We ran rev-vdW-DF2 on Ge$_{2}$SSe (No. 31) and found that its calculated band gap is 0.79 eV. In experiments on Ge2SSe (alloy, Pnma), the band gap is 1.28 eV (optical absorption).
When InGaO$_{3}$ (No. 148) is calculated with PW91, the calculated band gap is 1.38 eV. When InGaO3 (β-Ga2O3 type, C2/m) is measured, the band gap is 3.3 eV (approximate).